DFT results

* Zr2Ni2Sn (P4_2/mnm): r2SCAN highest mode slope 2.6 cm-1/GPa, highest mode Gruneisen parameter 1.49, least Gruneisen parameter of modes from 50 cm-1 1.0, bulk modulus 144 GPa
* delta2-molybdenum mononitride: r2SCAN highest mode slope 3.6 cm-1/GPa, highest mode Gruneisen parameter 2.18, least Gruneisen parameter of modes from 50 cm-1 1.74, bulk modulus 367 GPa [experimental value: MoN (P63mc): bulk modulus 360 GPa (polycrystal, ultrasonic velocities)]
* thallium cadmium trichloride (TlCdCl3) (Pnma): r2SCAN+rVV10 highest mode slope 6.2 cm-1/GPa, highest mode Gruneisen parameter 0.75, least Gruneisen parameter of modes from 50 cm-1 0.5, bulk modulus 30 GPa
* Ca4MgSi2N6 (Fddd): r2SCAN highest mode slope 6.9 cm-1/GPa, highest mode Gruneisen parameter 0.78, least Gruneisen parameter of modes from 50 cm-1 0.22, bulk modulus 106 GPa
* hafnium(IV) oxide (HfO2) (Pbca): r2SCAN highest mode slope 5.1 cm-1/GPa, highest mode Gruneisen parameter 1.41, bulk modulus 218 GPa [experimental value: bulk modulus 220 GPa (at room temperature, by x-ray diffraction under pressure)]
* anti-post-perovskite V3PN: r2SCAN highest mode slope 3.4 cm-1/GPa, highest mode Gruneisen parameter 1.23, least Gruneisen parameter of modes from 50 cm-1 0.98, bulk modulus 244 GPa
* pyrite-type MgTe2 (Pa-3): r2SCAN+rVV10 highest mode slope 9.5 cm-1/GPa, highest mode Gruneisen parameter 1.85, least Gruneisen parameter of modes from 50 cm-1 0.3, bulk modulus 44 GPa
* LaV(PO4)2 (C2): r2SCAN+U highest mode slope 3.3 cm-1/GPa, highest mode Gruneisen parameter 0.24, least Gruneisen parameter of modes from 50 cm-1 0.12, bulk modulus 86 GPa
* Sr2MnWO6 (P21/c): r2SCAN+U highest mode slope 4.6 cm-1/GPa, highest mode Gruneisen parameter 0.79, least Gruneisen parameter of modes from 50 cm-1 0.16, bulk modulus 139 GPa
* CaAg2 (Imma): r2SCAN highest mode slope 6.9 cm-1/GPa, highest mode Gruneisen parameter 1.97, least Gruneisen parameter of modes from 50 cm-1 0.1, bulk modulus 54 GPa
* SrYCuSe2S (Cmcm): r2SCAN highest mode slope 7.0 cm-1/GPa, highest mode Gruneisen parameter 1.38, least Gruneisen parameter of modes from 50 cm-1 0.79, bulk modulus 57 GPa
* ScRh6P4 (P-6): r2SCAN highest mode slope 2.2 cm-1/GPa, highest mode Gruneisen parameter 0.85, least Gruneisen parameter of modes from 50 cm-1 -4.7, bulk modulus 186 GPa
* CaB2O2(OH)4 (C2/c): r2SCAN highest mode slope -6.3 cm-1/GPa, highest mode Gruneisen parameter -0.12, least Gruneisen parameter of modes from 50 cm-1 -0.47, bulk modulus 74 GPa
* YS2 (C2/m): r2SCAN highest mode slope 5.6 cm-1/GPa, highest mode Gruneisen parameter 0.81, least Gruneisen parameter of modes from 50 cm-1 0.1, bulk modulus 74 GPa
* lead zirconate titanate 50/50 (Pb2ZrTiO6) (Cm): r2SCAN highest mode slope 6.8 cm-1/GPa, highest mode Gruneisen parameter 1.07, bulk modulus 112 GPa [experimental value: PbZr0.5Ti0.5O3 (alloy): bulk modulus 76 GPa (ceramic, sample possibly porous)]
* Mg2Ir5ZnB2 (P4/mbm): r2SCAN highest mode slope 4.5 cm-1/GPa, highest mode Gruneisen parameter 1.77, least Gruneisen parameter of modes from 50 cm-1 1.1, bulk modulus 227 GPa